DFT results

With DFT-PBE, we obtain for HfTiO₄ (I4₁/a) a static dielectric constant ε0 of 29.2. Experiment gives HfTiO4 (phase not stated) a static permittivity of 34.6 (ceramic, furnace-cooled (low) form).

Calculations on a sheet of ScInSe3 (P3m1) (3 layers) with PET-OMat-S+D3(BJ) (machine-learned potential) yield a cleavage energy Ecl of 0.48 J/m2.

Calculations on NaSnP (P63mc) with r2SCAN+rVV10 yield a computed maximum gap around the Fermi energy of 0.822 eV and a computed energy gap between occupied and unoccupied states of 0.822 eV. Experiment gives NaSnP (P63mc) an optical gap of 0.95 eV (from a Tauc plot for an indirect gap, at an unstated temperature, by diffuse reflectance).

Calculations on Li4Mn3FeAs4O16 (Pm) with CHGNet 0.3.0 (machine-learned potential) (remark: not the ground state) yield a polycrystalline transverse sound velocity of 2.301 km/s and a Debye temperature ΘD from the average sound velocity of 335.5 K.

Calculations on the (100) surface of Ti2AlAs (Imm2) (5.1 Å film) with DFT-PBE yield a computed E_gap of 0.00 eV.

Calculations on the (110) zinc-blende GaN surface (F4̄3m) (d_slab = 9.6 Å) with DFT-PBE yield a surface energy of 1.70 J/m2.

With HSE06@PBE, we obtain for the (112̄0) Mg₄SSe₃ surface (P6̄m2) (d_slab = 8.9 Å) a computed minimum vertical band gap of 3.157 eV.

With DFT-r2SCAN, we obtain for YInSc₂Al₂N₆ (C2) (remark: doubtful: it includes the strain energy of another functional's geometry) a formation energy of -1.39 eV atom⁻¹.

Calculations on the (101̄0) 4H-SiC surface (d_slab = 8.1 Å, hydrogen termination) with DFT-PBE yield a computed E_gap of 2.75 eV. Measurements on bulk SiC (4H, P63mc) find a band gap of 3.1 eV (298 K).

Calculations on cadmium on the aluminum site (Cd_Al) (next to 3 As and 1 Sb) in Al₂AsSb (R3m) (1-in-14 replacement) with rSCAN (remark: doubtful: it includes the strain energy of another functional's geometry) yield a substitution energy E_sub of 0.90 eV.

With HSE06@PBE, we obtain for the (0001) surface of α-Ga2O3 (R-3c) (9.1 Å film) an electron affinity of 3.90 eV. As measured, Ga2O3 (C2/m) has an electron affinity of 4 eV.

With DFT-r2SCAN, we obtain for phosphorus on the germanium site (P_Ge) in Ge₂SiC (P4̄m2) (1-in-16 replacement) a substitution energy E_sub of 0.20 eV.